Task: estimate the GGA-PBEsol result for LN (P2₁/c) (-1.5% strain applied along the [010] axis).
Answer: lattice constant a 6.250 Å, lattice constant b 8.068 Å, lattice constant c 9.451 Å, density 4.121 g/cm³, mean distance to the nearest neighbour 1.902 Å and shortest distance from Li to its first shell of neighbours 1.902 Å
Experimentally, unstrained LiNbO3 (trigonal 3m, R3c) has a density of 4.64 g/cm³ (single crystal).

Q: What does GGA-PBE give for ordered Hf₁.₅Zr₁.₅O (C2)?
A: The density of states within about 0.2 eV of the Fermi level is 0.643 states/eV per atom.

Q: What does LDA give for RuCuAl₁₂ (Amm2) (at 10 GPa)?
A: The density of states within about 0.4 eV of the Fermi level is 0.386 states/eV per atom.

Task: estimate the GFN1-xTB (tight binding) result for W (Fm-3m).
Answer: volume 16.9 Å³/atom
Measurements on W (Im-3m) find a volume of 15.85 Å³/atom (298 K, diffraction).